Simulation summary

Crystal; Space group; Theory; V/N [Å^3/atom]; experimental value
Ag₂F₈HgRh; P2/m; r2SCAN meta-GGA; 14.8; -
CePu2O4; Fd-3m; r2SCAN+U; 17.8; -
Co₂MnNi₉; P4/mmm; r2SCAN meta-GGA; 10.8; -
AlGeN₂Ti₄; P6̄m2; r2SCAN meta-GGA; 12.9; -
Pd₅RhTi₂; Pbam; r2SCAN meta-GGA; 14.6; -
CaCl₅LiNa₂; Cmc2₁; r2SCAN+rVV10; 23.1; -
Bi2CuPtO6; P21/c; r2SCAN+U; 13.0; -
CaGaPt; Pnma; r2SCAN meta-GGA; 19.8; volume 20.14 Å³/atom (diffraction)
CaGeO₆Pt; P3̄1c; r2SCAN meta-GGA; 12.4; -
BaSe₃Y₂; P3̄m1; r2SCAN+rVV10; 26.9; -
BiBrPbS₂; P2₁/m; r2SCAN+rVV10; 30.1; -
La₄Sn₃Y; I4/mcm; r2SCAN meta-GGA; 31.9; -
Cs3Ba2PaTe6; C2/m; r2SCAN+rVV10; 45.0; -
SrCaAg2F6; P21/c; r2SCAN meta-GGA; 16.0; -
Al₄MnPt₃Y₂; P4̄m2; r2SCAN meta-GGA; 18.4; -
Cl₅ORb₂Re; I4mm; r2SCAN+rVV10; 25.8; -